First-principles data

Formula, Symmetry, System, experiment, Method, Cell volume per atom [Å³/atom]
MgZnTe2, P3m1, -, -, GGA-PBEsol, 30.6
PbSnCTe, R3m, -, -, rVV10, 30.8
Fe3Al, Fm-3m, -, -, SevenNet-0 (machine-learned potential), 11.8
BaTiO₃ (barium titanium oxide), P6₃/mmc, -, BaTiO3 (R3m): volume 12.84 Å³/atom (diffraction), SevenNet-l3i5 (machine-learned potential), 15.3
HfZr₆TiN₈, P2/m, -1.5% uniaxial deformation along [010], -, GGA-PBEsol, 11.4
PbMgSe₂, P6̄m2, -, -, DFT-LDA, 31.9
double perovskite Cs2AgInBr6, Fm-3m, -, -, MACE-MPA-0 (machine-learned potential), 35.5
ScGaO₃, R3c, -, -, GGA-PBE, 11.0